{"compound": "manganese iron tantalum oxide Mn2FeTaO6", "space_group": "No. 1", "method": "r²SCAN", "magnetic moment [Bohr magnetons per atom]": 0.5}
{"compound": "shandite Co3InSnS2", "method": "r²SCAN", "formation energy per atom [eV/atom]": -0.3}
{"compound": "rutile CrO2", "method": "HSE", "electronic band gap at the HSE06 level [eV]": 0.00}
{"compound": "thallium nickel sulfide TlNi2S2", "space_group": "No. 139", "method": "r2SCAN+rVV10", "mass density [g/cm3]": 7.18, "signed distance to the hull of all other phases (positive above) [meV/atom]": 53, "cohesion energy [eV/atom]": 4.06, "density of states at the Fermi energy [per eV per atom]": 0.76}
{"compound": "CuFeSeS", "space_group": "I212121", "method": "r²SCAN", "volume [Å^3/atom]": 19}
{"compound": "CsBaCrF5", "space_group": "I4/mmm", "method": "r2SCAN+U+rVV10", "min(E_non-FM) − EFM [meV per magnetic atom]": -85}
{"compound": "Ti3Mo2As4", "space_group": "C2/m", "method": "r²SCAN", "magnetic moment [Bohr magnetons per atom]": 0.0}
{"compound": "sodium cadmium molybdenum fluoride NaCdMoF6", "space_group": "No. 163", "method": "r2SCAN+U", "remark": "the magnetic order is undecided", "max. atomic moment [μ_B]": 1.76, "magnetic polarization J [T]": 0.00, "min(E_non-FM) − EFM [meV per magnetic atom]": 0.0}
{"compound": "Ta2OsPtSn2", "space_group": "P-4m2", "system": "no spin", "method": "r²SCAN", "formation energy per atom [eV/atom]": -0.4}
{"compound": "BaCaAsH", "space_group": "No. 187", "method": "GGA-PBE", "volume [Å^3/atom]": 25}
{"compound": "Fr2PdBr2Cl2", "space_group": "No. 139", "method": "r2SCAN+rVV10", "volume [Å^3/atom]": 33}
{"compound": "K2MgCd3Bi4", "space_group": "P-4m2", "method": "r²SCAN", "mass density [g/cm3]": 6.52, "signed distance to the hull of all other phases (positive above) [meV/atom]": 16, "cohesion energy [eV/atom]": 1.89, "density of states at the Fermi energy [per eV per atom]": 0.44}
{"compound": "calcium lead fluoride CaPbF6", "space_group": "No. 63", "method": "HSE", "volume [Å^3/atom]": 22}
{"compound": "copper molybdenum chloride CuMoCl4", "space_group": "No. 148", "method": "r2SCAN+rVV10", "mass density [g/cm3]": 3.42, "cohesion energy [eV/atom]": 3.54}
{"compound": "RbOH·H2O", "space_group": "No. 36", "method": "r2SCAN+D3", "magnetic moment [Bohr magnetons per atom]": 0.0}
{"compound": "Sr7NiSn", "space_group": "I4/mmm", "method": "r²SCAN", "mass density [g/cm3]": 3.25, "cohesion energy [eV/atom]": 2.35, "density of states at the Fermi energy [per eV per atom]": 0.61}
{"compound": "Li4TaO4F", "space_group": "No. 12", "method": "HSE", "computed minimum direct band gap [eV]": 4.23}
{"compound": "magnesium nickel fluoride Mg3Ni2F12", "space_group": "No. 146", "method": "r2SCAN+U", "mass density [g/cm3]": 3.75, "signed distance to the hull of all other phases (positive above) [meV/atom]": 36}
{"compound": "BiCdO2I", "space_group": "No. 99", "method": "r2SCAN+rVV10", "computed minimum direct band gap [eV]": 2.53, "experimental value": "BiCdO2I (alloy, I4/mmm): band gap = 2.52 eV (nanostructure, optical absorption edge)"}
{"compound": "Ba(ClO4)2", "space_group": "No. 12", "method": "r²SCAN", "computed band-gap energy [eV]": 6.7}
{"compound": "strontium tin nitride SrSnN2", "space_group": "No. 166", "method": "r²SCAN", "ε_elec from r2SCAN": 7.06}
{"compound": "fluorite-type PtAl2", "space_group": "No. 225", "method": "r²SCAN", "computed band-gap energy [eV]": 0.0, "experimental value": "band gap = 0 eV (a metal, no gap)"}
{"compound": "CrVO4-type InPO4", "method": "HSE", "computed minimum direct band gap [eV]": 4.83}
{"compound": "CaB2O4", "space_group": "No. 15", "method": "HSE", "computed band-gap energy [eV]": 7.3}